First-principles data

Ni (nickel) (Fm-3m, No. 225) by GGA-PBEsol => D<sub>calc</sub> 9.401 g/cm3, mean nearest-neighbour distance 2.447 Å, lattice parameter a 3.461 Å, d<sub>min</sub>(Ni–any atom) 2.447 Å [experimental value: density 8.9 g/cm³ (fcc, 298 K), a = 3.52 Å]
AlN (aluminium nitride) (P-6m2, No. 187) by DFT-LDA => atomic volume 8.6 A^3/atom [experimental value: AlN (P63mc): volume 10.43 Å³/atom (diffraction)]
Ga<sub>2</sub>Al<sub>2</sub>SiO<sub>8</sub> (C2/m, No. 12), [100] axis strained uniaxially by -0.8% by GGA-PBEsol => longest Al bond length in the first coordination shell 1.981 Å, mean transverse strain ε<sub>trans</sub> 0.194 %
BN (boron nitride) (P-6m2, No. 187), [11-20] axis strained uniaxially by +1.5% by DFT-LDA => lowest optical-branch frequency at the BZ center (negative for an imaginary mode) 59.14 cm-1
Zn<sub>5</sub>Pb<sub>2</sub>STe<sub>6</sub> (R3m, No. 160) by SevenNet-0+D3(BJ) (machine-learned potential) => formation energy from the elements -0.37 eV atom⁻¹
ScTaV4 (F-43m) by PET-OMat-S (machine-learned potential) => stiffness matrix element C11 25.14 GPa, stiffness matrix element C12 174.2 GPa, stiffness matrix element C44 2.01 GPa
orthorhombic strontium hafnium oxide (Pnma, No. 62), (001) biaxial strain, ε = +2.4% by GGA-PBEsol => atomic volume 13.9 A^3/atom
Sc<sub>2</sub>InN<sub>3</sub> (Immm, No. 71), constrained to the YSc<sub>2</sub>N<sub>3</sub> lattice by PBE0 => calculated smallest valence-to-conduction band gap at the same k-point 3.541 eV
MoWSe<sub>3</sub>Te (P3m1, No. 156) by rev-vdW-DF2 => lattice parameter a 3.361 Å, c 13.29 Å, D<sub>calc</sub> 8.227 g/cm3, mean nearest-neighbour distance 2.579 Å, shortest center-to-vertex distance in the Te coordination polyhedron 2.720 Å, longest Te bond length in the first coordination shell 2.720 Å
paraelectric antimony sulphoiodide, [010] axis strained uniaxially by -1.2% by r²SCAN+D3(BJ) => atomic volume 30.0 A^3/atom [experimental value: unstrained SbSI (Pnma): volume 29.73 Å³/atom (diffraction)]
Zn<sub>3</sub>P<sub>2</sub> (trizinc diphosphide) (Pn-3m, No. 224), at p = 12 GPa by GGA-PBE => average DOS within approximately ±0.2 eV of the Fermi level 0.113 states/eV per atom
Al<sub>2</sub>NaKTe<sub>4</sub> (I422, No. 97) by PET-OMAD-S (machine-learned potential) => polycrystalline shear modulus in the Voigt-Reuss-Hill approximation 13.82 GPa, isotropic Young's modulus in the Voigt–Reuss–Hill (VRH) scheme 34.19 GPa, stiffness matrix element C11 33.25 GPa, stiffness matrix element C12 17.27 GPa, stiffness matrix element C13 7.74 GPa, stiffness matrix element C33 66.53 GPa
SnHfS<sub>2</sub>Se<sub>2</sub>, sheet, uniaxial strain ε<sub>yy</sub> = -3%, y in-plane and ⊥ shortest lattice vector by r²SCAN => calculated bandgap 0.00 eV
In2AlGaAs4 (Pm), +2.25% (010) biaxial strain, out-of-plane dimension fixed by rSCAN (remark: doubtful: so small a gap may close between the k-points) => calculated bandgap 0.02 eV
ordered WS<sub>1.5</sub>Se<sub>0.5</sub> (P3m1, No. 156), (0001) biaxial strain, ε = +0.5% by PBE+D3(BJ) => strain perpendicular to the (0001) plane -0.165 %
GdNiO<sub>3</sub> (gadolinium nickelate) (Pm-3m, No. 221), at p = 3 GPa by GGA-PBEsol => atomic volume 10.1 A^3/atom